| formula | space group | system | experiment | theory | calculated smallest valence-to-conduction band gap at the same k-point [eV] |
|---|---|---|---|---|---|
| 4H-gallium selenide | - | - | GaSe (P63mc): band gap = 3.5 eV (film, 1 layer, 77 K, scanning tunnelling spectroscopy) | HSE06@PBE | 1.698 |
| Mg3 Se4 Sn1 | I$\bar{4}$2m | (100) face, 12.3 Å film | - | r²SCAN | 0.507 |
| Cd1 O3 Zn2 | Cmc2$_1$ | (110) face, 10.1 Å film | - | HSE06@PBE | 2.278 |
| In2Al3Sb5 | I-4m2 | (100) surface, 8.9 Å film | - | HSE06 | 1.502 |
| In1 Sc1 Se2 | R3m | - | - | r²SCAN+SOC | 1.228 |
| Ge1 Sb1 Se1 | C2/m | freestanding sheet, 2 layers | - | HSEsol | 1.307 |
| As1 Cs1 H1 | C2/m | (010) face, 14.1 Å film | - | PBEsol | 0.322 |
| SnSSe | C2/m | sheet, 2 layers | - | HSEsol | 1.654 |